Simulation summary

Q: What does DFT-PBE give for TaTi (Cmmm)?
A: The D(E_F) is 1.865 states/eV per atom and the average Fermi velocity is 3.411 10⁵ m/s.

Task: estimate the DFT-PBE result for PtZnSb2 (P-3m1).
Answer: D(E_F) 0.450 states/eV per atom and average Fermi velocity 5.743 10⁵ m/s

Q: What does DFT-PBE give for HfZrO4 (P-4m2) (-1% biaxial strain in the (001) plane)?
A: The energy difference ΔE with respect to the unstrained lattice is 3.951 meV/atom and the mean biaxial stress (tension positive) is -5.617 GPa.

Task: estimate the DFT-PBEsol result for ordered MnNi2In0.5Ga0.5 (R-3m) (uniaxial [1-100] strain of -1.2%).
Answer: net spin moment 1.01 μ_B/atom
In the lab, unstrained MnNi2In0.5Ga0.5 (alloy, Fm-3m) shows a saturation moment per atom of 1.034 μB (6 K, SQUID magnetometry).

Q: What does DFT-PBE give for Ni2CoFe (I-4m2)?
A: The net spin moment is 1.38 μ_B/atom.

Q: What does GLLB-SC give for ordered In0.5Ga0.5AlO3 (Cm) (remark: doubtful)?
A: The hole conductivity effective mass (directional harmonic mean) is 1.474 m_0.

Task: estimate the rVV10 result for B6N5P (R32).
Answer: average volume per atom 10.5 Å3/atom

Task: estimate the GW (G0W0 from PBE) result for ZrHf2S6 (R-3).
Answer: computed electronic band gap 1.57 eV